- RuV5 (Cmmm, no. 65): HISS average volume per atom 12.8 A^3/atom
- Ag2AsBaSb (I4mm, no. 107), 3 + 3 superlattice: MACE-MPA-0 (machine-learned potential) average volume per atom 26.0 A^3/atom
- Ga2InP2Sb (Imm2, no. 44): r2SCAN average volume per atom 24.5 A^3/atom
- wurtzite indium monoarsenide (P63mc, no. 186): LDA average volume per atom 27.2 A^3/atom [experiment: InAs (F-43m): volume = 27.79 Å³/atom (diffraction)]
- MgPb2Se4Sn (C2/m, no. 12): r2SCAN average volume per atom 26.7 A^3/atom
- Ag2Cu2GaInSc2 (P-4m2, no. 115), 3 + 3 superlattice: PBEsol average volume per atom 16.5 A^3/atom
- FeHf4Ir2Mn (P4/nmm, no. 129), 2 + 2 superlattice: SevenNet-0 (machine-learned potential) average volume per atom 16.7 A^3/atom
- zinc monoselenide (ZnSe): r2SCAN average volume per atom 22.6 A^3/atom [experiment: volume = 22.55 Å³/atom (diffraction)]